First-principles data

crystal, symmetry, system, theory, remark, calculated smallest direct gap [eV], experimental value
lanthanum oxyiodide, P4/nmm, "free-standing 2D crystal, 2L", PBE+D3(BJ), -, 3.343, "bulk LaOI (P4/nmm): optical gap = 4.82 eV (powder, diffuse reflectance edge)"
Ruddlesden-Popper Ba2SnO4, I4/mmm, -, HSE06@PBE, -, 5.131, -
HfO4Sn, P2_1/c, "(010) surface, film 7.2 angstroms in thickness", DFT (PBEsol), -, 2.334, -
Sb2Se2Te, R-3m, "free-standing 2D crystal, 1L", HSEsol, -, 1.306, -
BN, P-6m2, "sheet, 2 layers", HSE06@PBE, -, 5.926, "BN (hexagonal (layered), P63/mmc): smallest direct gap = 6.42 eV (film, 300 K, photocurrent excitation spectroscopy)"
Al2NP, R3m, -, hybrid DFT (HSE06), -, 0.213, -
CaF4Mg, Cmmm, "(010) surface, film 14.3 angstroms in thickness", HSE06@PBE, -, 8.035, -
GaInSe2, P3m1, -, optB86b-vdW, -, 0.279, -
AgF2Li, I-42d, -, DFT (PBEsol), -, 1.231, -
2H-silicon carbide, P6_3mc, "(10-10) surface, 13.3 Å film with H-terminated surfaces", RPBE, -, 2.990, "bulk SiC (3C, F-43m): smallest direct gap = 6.0 eV (298 K)"
germanium phosphide, C2/m, "free-standing 2D crystal, 3L", HSE06@PBE, -, 1.282, bulk GeP (C2/m): band gap = 0.9 eV
Ge2S5Sc2, P-3m1, "free-standing 2D crystal, 2L", hybrid DFT (HSE06), -, 1.420, -
Al3InN4, Cm, -, hybrid DFT (HSE06), -, 3.525, -
β-NaS, P63/mmc, "(11-20) surface, 9.0 Å film", DFT (PBE), -, 1.421, -
Ge2SbScTe5, Cm, -, DFT (PBE), -, 0.571, -
beta-magnesium pyrophosphate, C2/m, "(110) surface, film 5.0 angstroms in thickness", DFT (PBE), -, 4.611, -
strontium zirconate, Pnma, "(100) surface, film 8.7 angstroms in thickness", PW91, -, 3.555, -
chalcopyrite copper aluminum diselenide, -, -, r2SCAN0, -, 3.086, "band gap = 2.7 eV (chalcopyrite, direct)"
BiSbSe3, R3m, "free-standing 2D crystal, 2L", hybrid DFT (HSE06), -, 0.743, -
PtS2Se2Zr, Pm, "free-standing 2D crystal, 2L", r2SCAN+D3(BJ), -, 1.011, -
WMoS2Se2, Cm, "sheet, 2 layers", PBE0@PBE, -, 2.550, "WMoS2Se2 (alloy, P63/mmc): optical gap = 1.74 eV (nanostructure, UV-Vis absorbance)"
Na2LiGaAs2, Cmce, "(110) surface, 13.9 Å film", PBE+D3, -, 0.792, -
SiO2, C2221, -, DFT (PBEsol), -, 5.566, "SiO2 (P42/mnm): optical gap = 8.75 eV (single crystal, 290 K, optical absorption threshold)"
Hg3S2Se, Cm, "(010) surface, film 19.0 angstroms in thickness", DFT (PBEsol), doubtful: the gap is so narrow that the bands may be crossed or inverted, 0.113, -
scotlandite (lead sulfite), -, -, HSE06@PBE, -, 4.426, -
BaFNSr, R3m, "(11-20) surface, film 3.8 angstroms in thickness", HSE06@PBE, -, 1.317, -
tantalum pentoxide, Cmmm, "(100) surface, film 5.8 angstroms in thickness", DFT (PBEsol), -, 2.703, "bulk Ta2O5 (Amm2): band gap = 4.0 eV (powder, diffuse reflectance)"
HfO2, Pca21, "(100) surface, 5.3 Å film", HSE06@PBE, -, 5.879, "bulk HfO2 (monoclinic, P21/c): smallest direct gap = 5.61 eV (powder, 300 K, diffuse reflectance)"
BiSb3Se4Te2, Pm, -, HSE06@PBE, -, 0.600, -
wurtzite CdSe, P63mc, "(10-10) surface, 11.2 Å film", HSE06@PBE, -, 1.923, "bulk CdSe (hexagonal, P63mc): band gap = 1.7 eV"
diamond-cubic Ge, Fd-3m, "(111) surface, 13.3 Å film, hydrogen-capped", HSE03, -, 0.746, -
half-Heusler yttrium platinum bismuthide, -, "(110) surface, film 4.8 angstroms in thickness", DFT (PBE), doubtful: the gap is so narrow that the bands may be crossed or inverted, 0.037, -